Task: estimate the vdW-DF2 result for a Hg_Cd (q = 0) center in tetragonal CdHgI4 (P-4m2) (24-site supercell, all Δμ = 0 relative to the elemental phases).
Answer: ΔEf 1.0 eV

Task: estimate the PW91 result for trigonal Zr2TiN3 (P-3m1).
Answer: mean density of states in a window of roughly ±0.4 eV centred on EF 0.350 states/eV per atom

Task: estimate the PET-OMAD-S (machine-learned potential) result for GeSiC2 (R3m).
Answer: cell volume per atom 11 Å³/atom

Q: What does GGA-PBE give for AuAlAsBr (Cc)?
A: The calculated band gap is 1.5 eV.

Task: estimate the rev-vdW-DF2 result for an isolated sheet of monoclinic WMoTe4 (C2/m) (2L).
Answer: ionisation energy 5.0 eV

Q: What does GGA-PBEsol give for the (100) surface of Cu2Sb-type MnAlGe (P4/nmm) (3.8 Å film)?
A: The surface energy is 1.7 J/m2.

Q: What does PET-OMat-S (machine-learned potential) give for hexagonal PdNiSi (P-62m)?
A: The cell volume per atom is 13 Å³/atom.

Task: estimate the GGA-PBE result for a N_O center in rhombohedral In2CO (R3m) (sublattice concentration 1/7).
Answer: lattice parameter along the a axis 3.656 angstrom, unit-cell parameter c 17.67 angstrom, ⟨d⟩ from the doped site to its 4 NNs 2.211 angstrom and ΔV/V (per-atom volumes) -0.509 %

Task: estimate the LAK result for a β-gallium nitride(110) slab (4.8 Å thick) (remark: doubtful: it includes the strain energy of another functional's geometry).
Answer: surface energy 2.0 J/m2

Task: estimate the GGA-PBEsol result for monoclinic HfGe2Si3N8 (Cm).
Answer: cell volume per atom 10 Å³/atom

Task: estimate the r2SCAN+D4 result for a rhombohedral InAlAsSb(11-20) slab (R3m) (7.8 Å thick).
Answer: mean density of states in a window of roughly ±0.2 eV centred on EF 0.246 states/eV per atom

Q: What does AM05 give for a tetragonal In2TeSe(110) slab (P4/mmm) (6.1 Å thick)?
A: The mean density of states in a window of roughly ±0.2 eV centred on EF is 0.392 states/eV per atom.

Q: What does r²SCAN give for tetragonal thorium silicate (ThSiO4) (I41/amd)?
A: The lattice parameter along the a axis is 7.151 angstrom, the unit-cell parameter c is 6.328 angstrom, the calculated density is 6.653 g cm⁻³, the average nearest-neighbor distance is 1.760 angstrom and the mean Si–neighbor distance (4 nearest neighbors) is 1.637 angstrom.
Experiment gives it a = 7.143, c = 6.327 Å (thorite (zircon type), 298 K, X-ray diffraction) and a density of 6.7 g/cm³ (thorite).

Task: estimate the optB88-vdW result for a Va_Zr (q = 0) center in monoclinic HfZrSe2Te2 (P2/m) (supercell of 24 atoms).
Answer: mean density of states in a window of roughly ±0.4 eV centred on EF 0.365 states/eV per atom

Task: estimate the HSE result for a trigonal Sn3SSe2(10-10) slab (P-3m1) (14.4 Å thick) (remark: doubtful: the step to a band edge, which was taken from another method's bands, may not hold here).
Answer: electron affinity 4.1 eV

Task: estimate the PET-OMAD-S (machine-learned potential) result for monoclinic Hf3S3Te2Se (C2/m) (remark: doubtful: it includes the strain energy of another functional's geometry).
Answer: ΔEf -1.3 eV atom⁻¹

Q: What does HSE06@PBE give for the (001) surface of anatase-type ZrO2 (I41/amd) (8.1 Å film)?
A: The calculated direct gap Eg,dir is 5.351 eV.
Experiment gives bulk ZrO2 (monoclinic, P21/c) a smallest direct gap of 5.3 eV (electron energy loss spectroscopy).

Task: estimate the vdW-DF2 result for an orthorhombic Ni2GaAs(010) slab (Pmn21) (10.9 Å thick) (remark: doubtful: it includes the strain energy of another functional's geometry).
Answer: surface energy 1.1 J/m2

Task: estimate the PET-OMat-S (machine-learned potential) result for a Va_Hf (q = 0) center (site 2 of 2) in rhombohedral Hf3TiC4 (R-3m) (32-site supercell, all Δμ = 0 relative to the elemental phases).
Answer: ΔEf 9.3 eV

Task: estimate the rev-vdW-DF2 result for TiMoS4 (P-6m2) (remark: doubtful).
Answer: mean density of states in a window of roughly ±0.4 eV centred on EF 0.229 states/eV per atom

Task: estimate the GGA-PBEsol result for a Ga_Si center (3-fold site) in hexagonal Si2CGe (P63mc) (dopant: Ga, 6.25%).
Answer: mean density of states in a window of roughly ±0.4 eV centred on EF 0.176 states/eV per atom

Task: estimate the GGA-PBE result for a fcc cobalt(111) slab (6.1 Å thick).
Answer: surface energy 2.1 J/m2
When Co (Fm-3m) is measured, the mean surface energy is 2.282 J/m² (high temperature, near melting point).

Q: What does r²SCAN give for a Va_P (q = 0) center (site 1 of 2) in trigonal Al3P2As (P3m1) (supercell of 24 atoms)?
A: The mean radial displacement of the defect's first coordination shell (positive outward) is -0.143 angstrom and the maximum atomic displacement in the host lattice is 0.459 angstrom.

Q: What does GGA-PBEsol give for a (100)-oriented film of ZrGa3 (~10 Å thick, outermost Ga replaced by Al)?
A: The E_vac − EF is 4.3 eV.

Q: What does LAK give for a Va_Si (q = 0) center (next to 5 Si and 5 W) in orthorhombic W2GeSi3 (Amm2) (supercell of 36 atoms)?
A: The mean density of states in a window of roughly ±0.4 eV centred on EF is 0.279 states/eV per atom.

Q: What does LDA give for a sheet of GeBi2Te4 (R3m) (1 layer) (remark: doubtful)?
A: The electron affinity is 4.4 eV.

Q: What does GGA-PBE give for a rhombohedral MgZnO2(11-20) slab (R3m) (4.9 Å thick)?
A: The electron affinity is 3.5 eV.

Task: estimate the r2SCAN+D3(BJ) result for an isolated sheet of 3R-niobium disulfide (1L).
Answer: E_vac − EF 6.2 eV

Q: What does GGA-PBEsol give for rhombohedral TaNb3Co8 (R3m)?
A: The ΔEf is -0.2 eV atom⁻¹.

Task: estimate the LDA result for a rhombohedral Si2GeSn(11-20) slab (R3m) (4.1 Å film with H-terminated surfaces).
Answer: calculated direct gap Eg,dir 1.972 eV

Task: estimate the r2SCAN+D3(BJ) result for an isolated sheet of trigonal In2SeS (P-3m1) (3L) (remark: doubtful).
Answer: ionisation energy 6.1 eV

Task: estimate the CHGNet 0.3.0 (machine-learned potential) result for a rock-salt lead selenide(110) slab (Fm-3m) (6.6 Å thick).
Answer: surface energy 0.2 J/m2